According to r²SCAN, Ruddlesden-Popper Ba2ZrO4 in I4/mmm (at 3 GPa) has a V/N of 16.5 Å³ per atom. Experiment gives Ba2ZrO4 (I4/mmm) at ambient pressure a volume of 17.16 Å³/atom (diffraction).

At the PBEsol level, orthorhombic Ba2SiO4 shows a V/N of 15.6 Å³ per atom. In the lab, it shows a volume of 15.84 Å³/atom (diffraction).

At the r²SCAN level, Ru2Ir in P-6m2 shows a V/N of 13.7 Å³ per atom.

At the optB88-vdW level, Y2TaNbSi2 in P-4m2 shows a V/N of 20.7 Å³ per atom.

At the HSE06 level, CuAuIn2 in P4/mmm (under an applied pressure of 10 GPa) shows a V/N of 17.4 Å³ per atom.

At the WC level, CaRuZn2 in P4/mmm shows a V/N of 16.9 Å³ per atom.

According to r²SCAN, zinc-blende SnGe (under biaxial strain of -1.5% in the (110) plane) has a V/N of 28.1 Å³ per atom.

At the HSE06 level, FeNi2Te4 in C2/m (under biaxial strain of +3% in the (001) plane) shows a V/N of 20.5 Å³ per atom.